Formula & Symmetry & Method & V/N [Å³/atom] & experiment \\
\hline
tetragonal Co-Zn-Ga compound Co2Zn2Ga & P4/mbm, tetragonal & PBEsol & 13 & - \\
orthorhombic BaCaCdPAs & Cmc21, orthorhombic & HSE06 & 28 & - \\
rhombohedral Ca-Ag-Zn compound Ca3Ag2Zn7 & R-3m, rhombohedral & r²SCAN+D3(BJ) & 18 & - \\
tetragonal ordered Hf0.25Zr0.25Ti0.5PdCuAl & I-42m, tetragonal & AM05 & 15 & - \\
trigonal Ca-Pt-Au compound Ca6Pt2Au & P-31m, trigonal & PBEsol & 31 & - \\
rhombohedral Ba-Pd-Li-Zn compound BaPdLiZn & R3m, rhombohedral & r²SCAN & 24 & - \\
monoclinic V-Mn compound V10Mn & C2/m, monoclinic & MACE-MPA-0 (machine-learned potential) & 13 & - \\
monoclinic barium strontium indium arsenide (Ba2SrIn2As4) & C2/m, monoclinic & r²SCAN & 30 & - \\
monoclinic ordered BaScCuTe1.5Se1.5 & Cm, monoclinic & PBEsol & 26 & - \\
rhombohedral Zr-V-Cu compound Zr2VCu3 & R-3m, rhombohedral & HSE06 & 16 & - \\
hexagonal Mg-Ru-Pt-Sn compound Mg3Ru2PtSn3 & P-62m, hexagonal & SevenNet-0 (machine-learned potential) & 18 & - \\
trigonal hafnium niobium carbide (Hf2NbC3) & P-3m1, trigonal & r²SCAN & 12 & - \\
orthorhombic cobalt nickel boride (CoNiB2) & Pmc21, orthorhombic & PBEsol & 8 & - \\
α-WB & I41/amd & SevenNet-0 (machine-learned potential) & 11 & volume 10.27 Å³/atom (diffraction) \\
monoclinic Ti3MoCo2SiGe2 & Pm, monoclinic & r²SCAN & 14 & - \\
trigonal hafnium indium nitride (Hf6In2N) & P-3m1, trigonal & r²SCAN+D3(BJ) & 19 & - \\
tetragonal lanthanum cobalt boride (LaCo4B4) & P42/n, tetragonal & r²SCAN & 11 & - \\
tetragonal ordered Ta0.75Nb0.25Zn & I4mm, tetragonal & mBEEF & 16 & - \\
tetragonal Zr-Pd-In compound Zr3Pd2In & P4/mmm, tetragonal & PBEsol & 19 & - \\
triclinic yttrium copper molybdenum oxide (YCuMo2O8) & P-1, triclinic & PBEsol & 12 & YCuMo2O8 (Pbca): volume 14.91 Å³/atom (diffraction) \\
tetragonal scandium bismuth telluride (Sc4BiTe3) & I4/mmm, tetragonal & r²SCAN & 26 & - \\
orthorhombic Mn2Co2Ni2Au2N & Fmmm, orthorhombic & SevenNet-l3i5 (machine-learned potential) & 12 & - \\
LaHS2 & P21/m & GAM & 23 & - \\
delta-Al3Ni2 & P-3m1, trigonal & PBEsol & 13 & - \\
monoclinic Y6P2Sb3As & Cm, monoclinic & PET-OMAD-S (machine-learned potential) & 25 & - \\
trigonal lithium palladium bromide (Li2PdBr6) & P-31m, trigonal & rVV10 & 25 & - \\
tetragonal ordered Mg1.5Zn0.5Au & P4/mmm, tetragonal & r²SCAN & 17 & - \\
Sc3As2S & P-3m1 & PET-MAD-S 1.6 (machine-learned potential) & 20 & - \\
Ti3Fe2Cu & P4/mmm & PET-OMat-S (machine-learned potential) & 13 & - \\
trigonal niobium bromide (Nb3Br8) & P-3m1, trigonal & rVV10 & 26 & Nb3Br8 (R-3m): volume 25.64 Å³/atom (diffraction) \\
hexagonal hafnium aluminum boride (Hf2AlB6) & P6/mmm, hexagonal & PBEsol & 9 & - \\
tetragonal Fe5SiGe2 & I4/mmm, tetragonal & MACE-MPA-0 (machine-learned potential) & 12 & - \\